Simulation summary

Task: estimate the HSE06 hybrid DFT result for ThHf2N4 (space group Cmcm).
Answer: volume 13.2 Å³/atom

Task: estimate the GGA-PBEsol result for Sc5O7 (space group C2/m).
Answer: energy of formation -3.51 eV/atom

Task: estimate the r2SCAN meta-GGA result for Fe8In2Sn (space group C2/m).
Answer: largest atomic moment 2.84 μB, magnetisation 1.57 T, size of the spin polarisation at Fermi level 33 % and lead of parallel spins over the best other order 64 meV per magnetic atom

Task: estimate the r2SCAN meta-GGA result for Mg5Zn6(131) surface (space group Cmmm).
Answer: work function 3.81 eV

Task: estimate the r2SCAN+U result for Cs3Mn3V4O16 (space group P-1).
Answer: volume 16.8 Å³/atom
Experiment gives Cs3Mn3V4O16 (P-1) a volume of 16.60 Å³/atom (diffraction).

Q: What does r2SCAN meta-GGA give for ZrRu6P4 (space group P-6m2)?
A: The spin polarisation of the current, negative for the minority spin is 0.00 %, the lowest plasma frequency of any direction is 2.16 eV, the highest plasma frequency of any direction is 3.92 eV, the resistivity times mean free path is 22.0 10⁻¹⁶ Ω m², the resistivity times mean free path, along the best axis is 12.4 10⁻¹⁶ Ω m² and the resistivity times mean free path, along the worst axis is 36.0 10⁻¹⁶ Ω m².

Task: estimate the HSE06+D3 result for Ga4GeAs2Te (space group I-42m).
Answer: energy of formation -0.30 eV/atom

Q: What does r2SCAN meta-GGA give for Cu2InBSe4 (space group I-4)?
A: The electronic permittivity is 9.33, the lowest optical vibration at Γ is 60 cm⁻¹, the highest vibration at Γ, with the longitudinal shift is 531 cm⁻¹ and the polar coupling factor 1/ε∞ − 1/ε0 is 0.0224.

Q: What does GGA-PBEsol give for ordered Cd0.5Zn0.5Te0.75Se0.25 (space group C2) (temperature: 300)?
A: The lattice thermal conductivity in its best direction at 300 K by the Boltzmann equation in PBEsol is 4.87 W/(m K), the mean lattice thermal conductivity with one isotope of each element at 300 K by the Boltzmann equation in PBEsol is 4.83 W/(m K), the share of the heat-carrying phonons' scattering that is by four-phonon collisions at 300 K by the Boltzmann equation in PBEsol is 18.7 %, the free path beyond which half of the heat is carried at 300 K by the Boltzmann equation in PBEsol is 127.4 nm, the lattice thermal conductivity along a at 300 K by the Boltzmann equation in PBEsol is 4.62 W/(m K) and the lattice thermal conductivity along b at 300 K by the Boltzmann equation in PBEsol is 4.82 W/(m K).

Task: estimate the r2SCAN meta-GGA result for ZrSnO4 (space group P2/c) (temperature: 300).
Answer: lattice thermal conductivity along c at 300 K by the Boltzmann equation in r2SCAN 13.26 W/(m K)

Q: What does r2SCAN meta-GGA give for K2AgP (space group Cmcm)?
A: The calculated band gap is 1.46 eV.

Q: What does r2SCAN meta-GGA give for TiAuGa2(100) surface (space group P4/mmm)?
A: The surface energy is 1.45 J/m2.